Computed values

Q: What does DFT-HSE06 give for CGe2Si2Sn3 (Amm2)?
A: The formation energy is 0.6 eV per atom.

Q: What does DFT-PBEsol give for MgZn2O3 (I4/mmm) (+2.25% biaxial strain in the (001) plane)?
A: The calculated band gap is 1.5 eV.
Experimentally, MgZn2O3 (alloy, P63mc) has a band gap of 3.99 eV (film, optical transmission).

Task: estimate the DFT-r2SCAN result for Ag3Al2Au3 (P-62m).
Answer: resistivity from phonons at 300 K (in the basal plane) 12.65 μΩ cm, resistivity from phonons at 300 K (along c) 9.538 μΩ cm, electron-phonon coupling constant λ 0.349 and electrons' mean free path at 300 K 14.60 nm

Q: What does DFT-r2SCAN give for zinc-blende CdTe (F-43m) (+2.25% shear strain between [001] and [110]) (remark: doubtful)?
A: The mean electronic relative permittivity is 7.535, the mean lattice thermal conductivity at 300 K is 6.412 W/(m K), the mean lattice thermal conductivity at 300 K with a single isotope of each element is 6.546 W/(m K) and the long-wavelength refractive index (mean over directions) is 2.745.
Experimentally, unstrained CdTe (F-43m) has an electronic permittivity of 7.1, a thermal conductivity of 7.5 W/(m K) (300 K) and a refractive index of 2.6 (at 10000 nm).